Ge2SSe3 (Pm) by r2SCAN+D3(BJ) -> volume per atom 22.1 Å3/atom
AgPbSeF (P4/nmm), -1% equibiaxial strain in (001) by HSE06 -> theoretical smallest direct gap 2.404 eV
BaSrBiF (P4/nmm) by PBEsol -> volume per atom 31.7 Å3/atom
V6NbMo (Amm2) by r²SCAN -> resistivity ρ at 300 K 43.4 μΩ-cm
Be3Zn2SeTe4 (R3m) by PET-OMAD-S (machine-learned potential) -> volume per atom 23.3 Å3/atom
Sr2AuO2Cl (R-3m) by MACE-MPA-0 (machine-learned potential) -> ΔH_f -2.19 eV atom⁻¹
InAl4N2P3 (R3m), +3% equibiaxial strain in (10-10) by LDA -> total energy per atom referenced to zero strain 18.38 meV/atom, avg. in-plane stress (+ = tension) 5.732 GPa
TiCu2Pd (P4/mmm) by MS1 -> total magnetic moment per atom 0.39 μB per atom
TiAg5 (P-62m), keeping the ScAg5 lattice by HSE06 -> density of states within about 0.2 eV of the Fermi energy 0.635 states/eV per atom
Ta4Mo (R-3m), +1.5% uniaxial strain along [11-20] by HISS -> theoretical electronic band gap 0.00 eV
calcium peroxide (Pna2_1), -2% equibiaxial strain in (001) by PBEsol -> low-frequency dielectric constant 9.4
BaCaCuAl (R3m), on the lattice of BaCaCuGa by SOGGA11 -> theoretical electronic band gap 0.00 eV
BiAlF6 (R-3) by PBEsol -> volume per atom 14.6 Å3/atom
B2 IrAl by WC -> density of states within about 0.2 eV of the Fermi energy 0.272 states/eV per atom, mean Fermi velocity ⟨v_F⟩ 3.611 10⁵ m/s
HfMoCN (Pmn2_1) by PET-MAD-S 1.6 (machine-learned potential) -> bulk modulus 282 GPa
Ga4AlSb3As2 (Imm2) by r²SCAN -> theoretical smallest direct gap 0.484 eV
Na2In3Br5 (C2/m) by LDA (remark: doubtful: it includes the strain energy of another functional's geometry) -> ΔH_f -1.15 eV atom⁻¹
ordered Mg0.2Zn0.8S0.6Te0.4 (Cm) by HISS+SOC -> volume per atom 23.5 Å3/atom
RbYS2 (R-3m) by LDA -> volume per atom 25.6 Å3/atom [measured: volume = 26.95 Å³/atom (302 K, diffraction)]
ordered Ba0.5Sr0.25Ca0.25S (P2/m), +2.25% uniaxial strain parallel to [100] by HSE06 (remark: without LO-TO splitting) -> highest-frequency Γ mode without LO–TO splitting 249 1/cm
Ni3S (Cmcm) by PBEsol -> volume per atom 11.2 Å3/atom
Ta2Cr3Mn (R-3m) by PBEsol -> volume per atom 13.2 Å3/atom
ordered Cd0.5Hg0.25Mg0.25Se (Pmm2) by r²SCAN -> ΔH_f -0.81 eV atom⁻¹
ordered Nb2Ge0.5Si0.5N (P-6m2) by SCAN (remark: doubtful: it includes the strain energy of another functional's geometry) -> ΔH_f -0.76 eV atom⁻¹